{"compound": "As2MnRhSr", "space_group": "F222", "method": "r2SCAN", "heat of formation [eV per atom]": -0.85}
{"compound": "Al2Au2Se3Te", "space_group": "C2", "system": "at 4 GPa", "method": "HSE06", "computed E_gap [eV]": 1.89}
{"compound": "SiC", "space_group": "Pnnm", "method": "PET-OMAD-S (machine-learned potential)", "VRH shear modulus G [GPa]": 152.3, "Young's modulus (Voigt–Reuss–Hill average) [GPa]": 362.8, "Voigt-Reuss-Hill Poisson ratio ν_VRH": 0.191, "theoretical Vickers hardness (H_v, empirical model) [GPa]": 23.00, "longitudinal wave velocity of the polycrystalline aggregate [km/s]": 11.36, "v_t (polycrystal) [km/s]": 7.024, "lab value": "SiC (6H, P63mc): Young's modulus = 450 GPa (approximate value), Poisson's ratio = 0.17; SiC (P63mc): longitudinal speed of sound = 12.13 km/s (ceramic, pressureless sintered Enhanced Hexoloy, residual porosity, density 3.156 g/cm3, ultrasonic); SiC (phase not stated): shear modulus = 192 GPa (ceramic, armour-grade tile, density 3.154 g/cm3, ultrasonic), Knoop hardness = 2500 kgf/mm² (CVD), transverse speed of sound = 7700 m/s (ceramic, hot-pressed)"}
{"compound": "NbNi2", "space_group": "P6/mmm", "method": "r2SCAN", "electronic DOS in a window of about ±0.2 eV centered on the Fermi energy [states/eV per atom]": 1.269, "average Fermi velocity [10⁵ m/s]": 3.383}
{"compound": "Ag2Ga2SSe3", "space_group": "C2", "system": "+0.8% biaxial strain in the (001) plane", "method": "LDA", "cell volume per atom [A^3/atom]": 22.7}
{"compound": "AlYZr", "space_group": "P4/nmm", "method": "OFR2", "cell volume per atom [A^3/atom]": 24.4}
{"compound": "Cu4Ga2NiPt5", "space_group": "C2/m", "method": "r2SCAN+SOC", "cell volume per atom [A^3/atom]": 13.4}
{"compound": "K2Na2S4Th", "space_group": "C2/m", "method": "PBEsol", "remark": "doubtful", "electron band mass [mₑ]": 1.06}
{"compound": "Hg2SeTe2Zn", "space_group": "I-4m2", "method": "HSE06", "computed E_gap [eV]": 0.45}
{"compound": "NbRh2Zn", "space_group": "P4/mmm", "method": "PBEsol", "heat of formation [eV per atom]": -0.45}
{"compound": "TmBi2O4I", "space_group": "P4/mmm", "method": "SevenNet-l3i5 (machine-learned potential)", "cell volume per atom [A^3/atom]": 18.7, "lab value": "volume = 18.01 Å³/atom (diffraction)"}
{"compound": "BrClCs4H2", "space_group": "P2/m", "system": "at 6 GPa", "method": "PET-OMAD-S (machine-learned potential)", "remark": "without LO-TO splitting", "top zone-centre optical mode [1/cm]": 806}